First-principles data

| Compound | Symmetry | Case | Method | Remark | Electron affinity χ [eV] | expt. |
|---|---|---|---|---|---|---|
| beta-gallium sesquioxide (100) surface | - | 5.9 Å film | LDA | - | 4.97 | electron affinity = 4 eV (single crystal, (100) face, photoemission spectroscopy) |
| Sn<sub>2</sub>GeS<sub>2</sub>Se<sub>4</sub> | - | neutral Ge on the Sn site (next to 3 S and 3 Se) in a sheet, 27-atom cell | r2SCAN | doubtful | 5.42 | - |
| AlGaS<sub>3</sub> (010) surface | Cc | 12.8 Å film | PW91 | - | 4.15 | - |
| alpha′-digallium trisulfide (010) surface | Cc | 9.6 Å film | HSE06@PBE | - | 3.92 | - |
| Si2CGe | Pmn21 | (100) surface, 8.5 Å film | PBE | - | 4.55 | - |
| MgO | Fm-3m | (001) surface, 8.4 Å film | WC | - | 1.55 | MgO (Fm-3m): electron affinity = 1.2 eV |
| AlGaInAs<sub>3</sub> (11-20) surface | P3m1 | 8.2 Å film | revTPSS | - | 4.03 | - |
| boron nitride | - | Ge-for-N substitution in a sheet, 1 in 16 | PBEsol | - | 4.71 | - |